{"compound": "empressite (AgTe)", "method": "RPBE", "remark": "it relaxed far from the starting structure", "unit-cell parameter a [Å]": 20.712, "cell parameter along the b axis [Å]": 9.026, "lattice parameter c [Å]": 4.991, "experiment": "a = 20.1, b = 8.882, c = 4.614 Å (diffraction, on the paper's own axes)"}
{"compound": "Cs2 Hg1 Se8 Sn3", "space_group": "P212121", "method": "r2SCAN+D4", "enthalpy of formation [eV per atom]": -0.7}